First-principles data

At the DFT-r2SCAN level, sodium aluminum molybdate (NaAlMo2O8) in P-3m1 shows a static permittivity of 8.0.
According to DFT-r2SCAN, B2K3O6Sc in P-3m1 has a static permittivity of 8.0.
According to r²SCAN+rVV10, CsPt2Se3 in R-3m has a static permittivity of 10.2.
At the r²SCAN+rVV10 level, KNO5Ti3 in Cmcm shows a static permittivity of 30.5.
According to r²SCAN+rVV10, BeF4KLi in P63 has a static permittivity of 4.6.
At the r²SCAN+rVV10 level, Ac2AsN3O4 in P-1 shows a static permittivity of 11.7.
According to r²SCAN+D4, zirconium tetrachloride (ZrCl4) in C2/m has a static permittivity of 7.4.
At the r²SCAN+rVV10 level, Cl6LaNaPb in P3 shows a static permittivity of 16.3.
According to DFT-HSE06, BaF6Pb2 in I4/mmm has a static permittivity of 51.0.
At the DFT-r2SCAN level, Al2BC2O2Sc in P-3m1 shows a static permittivity of 12.6.
According to DFT-r2SCAN, monoclinic lanthanum tantalate in P21/c has a static permittivity of 63.7. When it is measured, the static permittivity is 21.2 (monoclinic P21/c, ceramic, 300 K, infrared reflectivity fit).
At the DFT-r2SCAN level, cesium zirconate (Cs2ZrO3) in Cmcm shows a static permittivity of 13.6.
At the r²SCAN+rVV10 level, chalcopyrite zinc tin arsenide in I-42d shows a static permittivity of 15.7. Measurements on ZnSnAs2 (I-42d) find a static permittivity of 15.6 (300 K).
According to r²SCAN+rVV10, potassium bismuth sulfide (KBiS2) in R-3m has a static permittivity of 40.9.
At the DFT-r2SCAN level, thorium germanate (ThGeO4) in P-43m shows a static permittivity of 24.6.
At the DFT-r2SCAN level, Mg3SbN in Pm-3m shows a static permittivity of 25.4.
According to DFT-r2SCAN, LiSc2H3O2 in R3m has a static permittivity of 24.3.
According to r²SCAN+rVV10, Ba4I6O in P63mc has a static permittivity of 8.4.
At the DFT-r2SCAN level, ruthenium tetraphosphide (RuP4) in C2/c shows a static permittivity of 18.4.
At the DFT-r2SCAN level, Be4MgS5 in C2 shows a static permittivity of 7.3.
At the DFT-r2SCAN level, lithium scandate (LiScO2) in I41/amd shows a static permittivity of 23.4.
At the DFT-HSE06 level, Ag2As2Th in P-3m1 shows a static permittivity of 23.9.
At the r²SCAN+rVV10 level, LiTeTl in Pnma shows a static permittivity of 28.0.
According to DFT-r2SCAN, CCuLiN2 in Cmme has a static permittivity of 6.4.